PET-OMat-S (machine-learned potential) run on TiSi3C4 (Amm2, no. 38), ε_biax = -2% in the (001) plane finished: κ_l,avg (300 K) = 106.4 W/(m K), mean κ_lat of the monoisotopic crystal at room temperature = 116.9 W/(m K)
r²SCAN run on zinc-blende ZnS (F-43m, no. 216), +3% shear, axes [110] and [001] finished: κ_l,avg (300 K) = 32.45 W/(m K), mean κ_lat of the monoisotopic crystal at room temperature = 36.31 W/(m K); vs measured: unstrained ZnS (zincblende, F-43m): thermal conductivity 0.264 W/(cm K) (273 K)
PET-MAD-S 1.6 (machine-learned potential) run on CdBeO2 (I-42d, no. 122) finished: κ_l,avg (300 K) = 8.280 W/(m K), κ_ph(300 K) perpendicular to the c axis = 9.065 W/(m K), lattice contribution to the c-axis thermal conductivity at room temperature = 6.712 W/(m K), mean κ_lat of the monoisotopic crystal at room temperature = 8.454 W/(m K)
PET-OMat-S+D3(BJ) (machine-learned potential) run on NiAs-type barium monoxide finished: κ_l,avg (300 K) = 4.750 W/(m K), κ_ph(300 K) perpendicular to the c axis = 4.321 W/(m K), lattice contribution to the c-axis thermal conductivity at room temperature = 5.608 W/(m K), mean κ_lat of the monoisotopic crystal at room temperature = 4.763 W/(m K); vs measured: BaO (Fm-3m): thermal conductivity 2.3 W/(m K) (300 K), thermal conductivity 3 W/(m K) (ceramic, 298 K)
PET-OMat-S (machine-learned potential) run on Ga2BP3 (P3m1, no. 156), ε_biax = -0.75% in the (0001) plane finished: κ_l,avg (300 K) = 28.38 W/(m K), κ_ph(300 K) perpendicular to the c axis = 28.07 W/(m K), lattice contribution to the c-axis thermal conductivity at room temperature = 28.99 W/(m K), mean κ_lat of the monoisotopic crystal at room temperature = 29.74 W/(m K)
PET-OMat-S (machine-learned potential) run on LiBaAs (P-6m2) finished: κ_l,avg (300 K) = 2.374 W/(m K), κ_ph(300 K) perpendicular to the c axis = 2.167 W/(m K), lattice contribution to the c-axis thermal conductivity at room temperature = 2.789 W/(m K), mean κ_lat of the monoisotopic crystal at room temperature = 2.401 W/(m K)
r²SCAN run on MgZnO2 (Pmmn) finished: κ_l,avg (300 K) = 13.29 W/(m K), mean κ_lat of the monoisotopic crystal at room temperature = 13.52 W/(m K)
PET-OMAD-S (machine-learned potential) run on 2H delafossite cuprous aluminate, -3% uniaxial strain parallel to [1-100] finished: κ_l,avg (300 K) = 52.14 W/(m K), κ_ph(300 K) perpendicular to the c axis = 53.40 W/(m K), lattice contribution to the c-axis thermal conductivity at room temperature = 49.63 W/(m K), mean κ_lat of the monoisotopic crystal at room temperature = 52.81 W/(m K); vs measured: unstrained CuAlO2 (delafossite, R-3m): thermal conductivity 3.5 W/(m K) (298 K, bulk material)